Simulation summary

crystal	space group	case	functional	remark	result	lab value
N2NbTa	P-6m2, No. 187	-	PET-OMat-S (machine-learned potential)	-	C44 194.2 GPa; Poisson's ratio (Hill) 0.231; vL (polycrystal) 7.399 km/s; shear sound speed (polycrystalline) 4.379 km/s; Debye temperature from elastic constants 648.9 K	-
niobium arsenide	I4_1md, No. 109	-	PBEsol	doubtful	C44 50.16 GPa; Poisson's ratio (Hill) 0.319; vL (polycrystal) 5.818 km/s; shear sound speed (polycrystalline) 2.998 km/s; Debye temperature from elastic constants 387.8 K	Debye temperature = 450 K (Weyl semimetal phase, single crystal, calorimetric, thermal relaxation calorimetry)
CaO2TeTi	P3m1, No. 156	-	MACE-MPA-0 (machine-learned potential)	-	C44 48.00 GPa; Poisson's ratio (Hill) 0.352; vL (polycrystal) 4.750 km/s; shear sound speed (polycrystalline) 2.268 km/s; Debye temperature from elastic constants 297.6 K	-
wurtzite AlP	P63mc	-	PET-MAD-S 1.6 (machine-learned potential)	-	C44 39.80 GPa	-
HfSe8Si2Zr	I-4m2, No. 119	-	MACE-MPA-0 (machine-learned potential)	-	C44 20.73 GPa; Poisson's ratio (Hill) 0.316; vL (polycrystal) 3.899 km/s; shear sound speed (polycrystalline) 2.022 km/s; Debye temperature from elastic constants 227.3 K	-
MoN4TaW2	P-3m1, No. 164	-	MACE-MPA-0 (machine-learned potential)	-	C44 180.1 GPa; Poisson's ratio (Hill) 0.310; vL (polycrystal) 6.864 km/s; shear sound speed (polycrystalline) 3.604 km/s; Debye temperature from elastic constants 552.6 K	-
In2NP	P-4m2, No. 115	-	vdW-DF-C09	-	C44 40.14 GPa; Poisson's ratio (Hill) 0.329; theoretical Vickers hardness (Hv, empirical model) 4.948 GPa; vL (polycrystal) 4.814 km/s; shear sound speed (polycrystalline) 2.432 km/s; Debye temperature from elastic constants 296.2 K	-
As2GaIn	P3m1, No. 156	-	PET-OMat-S (machine-learned potential)	-	C44 24.56 GPa; Poisson's ratio (Hill) 0.257; theoretical Vickers hardness (Hv, empirical model) 4.313 GPa; vL (polycrystal) 4.103 km/s; shear sound speed (polycrystalline) 2.347 km/s; Debye temperature from elastic constants 259.5 K	-
Ge4S7Se	R3m, No. 160	-	PBE	-	C44 27.22 GPa; Poisson's ratio (Hill) 0.243; vL (polycrystal) 4.747 km/s; shear sound speed (polycrystalline) 2.765 km/s; Debye temperature from elastic constants 332.9 K	-
As2Ga3P	I-4m2, No. 119	-	GFN1-xTB (tight binding)	-	C44 39.55 GPa; Poisson's ratio (Hill) 0.276; theoretical Vickers hardness (Hv, empirical model) 4.813 GPa; vL (polycrystal) 4.731 km/s; shear sound speed (polycrystalline) 2.633 km/s; Debye temperature from elastic constants 304.9 K	-
CdHgSe2	P3m1, No. 156	-	PET-OMat-S (machine-learned potential)	-	C44 12.95 GPa; Poisson's ratio (Hill) 0.343; vL (polycrystal) 3.102 km/s; shear sound speed (polycrystalline) 1.517 km/s; Debye temperature from elastic constants 162.6 K	-
FeO4YZn	R3m, No. 160	-	PET-OMat-S (machine-learned potential)	-	C44 61.54 GPa; Poisson's ratio (Hill) 0.326; vL (polycrystal) 6.598 km/s; shear sound speed (polycrystalline) 3.353 km/s; Debye temperature from elastic constants 477.1 K	-
zinc silicon nitride	P3m1, No. 156	-	MACE-MPA-0 (machine-learned potential)	-	C44 63.25 GPa; maximum phonon frequency at Γ (simulation cell) 962.9 cm^-1; Poisson's ratio (Hill) 0.276; vL (polycrystal) 7.784 km/s; shear sound speed (polycrystalline) 4.332 km/s; Debye temperature from elastic constants 648.6 K	-
AlIn5P6	P-4m2, No. 115	-	PET-MAD-S 1.6 (machine-learned potential)	-	C44 43.90 GPa; Poisson's ratio (Hill) 0.290; theoretical Vickers hardness (Hv, empirical model) 4.905 GPa; vL (polycrystal) 5.003 km/s; shear sound speed (polycrystalline) 2.719 km/s; Debye temperature from elastic constants 309.7 K	-
CoCu2Ni2	R3m, No. 160	-	EAM (force field)	-	C44 61.99 GPa; Poisson's ratio (Hill) 0.292; vL (polycrystal) 5.246 km/s; shear sound speed (polycrystalline) 2.842 km/s; Debye temperature from elastic constants 421.0 K	-
AlAs5Ga5Sb	P3m1, No. 156	-	MACE-MPA-0 (machine-learned potential)	-	C44 24.78 GPa; Poisson's ratio (Hill) 0.293; theoretical Vickers hardness (Hv, empirical model) 4.494 GPa; vL (polycrystal) 4.558 km/s; shear sound speed (polycrystalline) 2.465 km/s; Debye temperature from elastic constants 281.5 K	-
AlGa2NP2	P3m1, No. 156	on the lattice of In2AlNP2	MACE-MPA-0 (machine-learned potential)	-	C44 30.23 GPa	-
AlGa2P3	I-4m2, No. 119	-	GFN1-xTB (tight binding)	-	C44 49.94 GPa; Poisson's ratio (Hill) 0.264; theoretical Vickers hardness (Hv, empirical model) 5.853 GPa; vL (polycrystal) 6.096 km/s; shear sound speed (polycrystalline) 3.454 km/s; Debye temperature from elastic constants 407.6 K	-
FePd9	P-6m2, No. 187	-	EAM (force field)	-	C44 36.95 GPa	-
Co3IrSi4	R3, No. 146	-	PBE	doubtful	C44 95.64 GPa; Poisson's ratio (Hill) 0.311; vL (polycrystal) 6.433 km/s; shear sound speed (polycrystalline) 3.368 km/s; Debye temperature from elastic constants 495.0 K	-
AsHSr2	P4/mmm, No. 123	-	PET-MAD-S 1.6 (machine-learned potential)	-	C44 18.86 GPa; Poisson's ratio (Hill) 0.203; vL (polycrystal) 4.370 km/s; shear sound speed (polycrystalline) 2.668 km/s; Debye temperature from elastic constants 295.1 K	-
Al2AsP	R3m, No. 160	-	SevenNet-0+D3(BJ) (machine-learned potential)	-	C44 27.60 GPa; Poisson's ratio (Hill) 0.334; theoretical Vickers hardness (Hv, empirical model) 4.915 GPa; vL (polycrystal) 6.504 km/s; shear sound speed (polycrystalline) 3.246 km/s; Debye temperature from elastic constants 390.0 K	-
IKPTi	R3m, No. 160	-	MACE-MPA-0 (machine-learned potential)	-	C44 13.66 GPa; Poisson's ratio (Hill) 0.290; vL (polycrystal) 4.030 km/s; shear sound speed (polycrystalline) 2.192 km/s; Debye temperature from elastic constants 241.1 K	-
PbAl2ZrO6	P4/mmm	-	SevenNet-0+D3(BJ) (machine-learned potential)	-	C44 106.8 GPa; Poisson's ratio (Hill) 0.287; vL (polycrystal) 6.951 km/s; shear sound speed (polycrystalline) 3.801 km/s; Debye temperature from elastic constants 579.6 K	-
AlAs2Ga	P3m1, No. 156	-	MACE-MPA-0 (machine-learned potential)	-	C44 26.44 GPa; Poisson's ratio (Hill) 0.309; theoretical Vickers hardness (Hv, empirical model) 4.969 GPa; vL (polycrystal) 5.244 km/s; shear sound speed (polycrystalline) 2.756 km/s; Debye temperature from elastic constants 319.8 K	-
KNa2AsO4	I-42m	-	SevenNet-l3i5 (machine-learned potential)	-	C44 24.56 GPa; Poisson's ratio (Hill) 0.298; vL (polycrystal) 4.721 km/s; shear sound speed (polycrystalline) 2.534 km/s; Debye temperature from elastic constants 335.5 K	-
magnesium germanium nitride	P3m1, No. 156	-	MACE-MPA-0 (machine-learned potential)	-	C44 53.96 GPa; Poisson's ratio (Hill) 0.277; vL (polycrystal) 7.271 km/s; shear sound speed (polycrystalline) 4.039 km/s; Debye temperature from elastic constants 577.1 K	-
trigonal tellurium	-	-	LDA	doubtful	C44 49.89 GPa; Poisson's ratio (Hill) 0.243; vL (polycrystal) 3.352 km/s; shear sound speed (polycrystalline) 1.954 km/s; Debye temperature from elastic constants 204.5 K	C44 = 31.4 GPa (trigonal, adiabatic), Poisson's ratio = 0.33 (hexagonal), longitudinal speed of sound = 2610 m/s, transverse speed of sound = 1.41 km/s (polycrystal, 98% dense, ultrasonic pulse-echo), Debye temperature = 153 K (low temperature limit)
AuPt	R-3m, No. 166	-	EAM (force field)	-	C44 43.33 GPa	-
AuCuSn2	P-6m2, No. 187	-	MACE-MPA-0 (machine-learned potential)	-	C44 23.56 GPa	-
Cu2IrNi	P3m1, No. 156	-	MACE-MPA-0 (machine-learned potential)	-	C44 57.84 GPa; Poisson's ratio (Hill) 0.335; vL (polycrystal) 4.826 km/s; shear sound speed (polycrystalline) 2.407 km/s; Debye temperature from elastic constants 345.8 K	-
Al2NP	R3m, No. 160	-	LDA	-	C44 54.13 GPa; Poisson's ratio (Hill) 0.280; theoretical Vickers hardness (Hv, empirical model) 9.041 GPa; vL (polycrystal) 8.338 km/s; shear sound speed (polycrystalline) 4.612 km/s; Debye temperature from elastic constants 626.0 K	-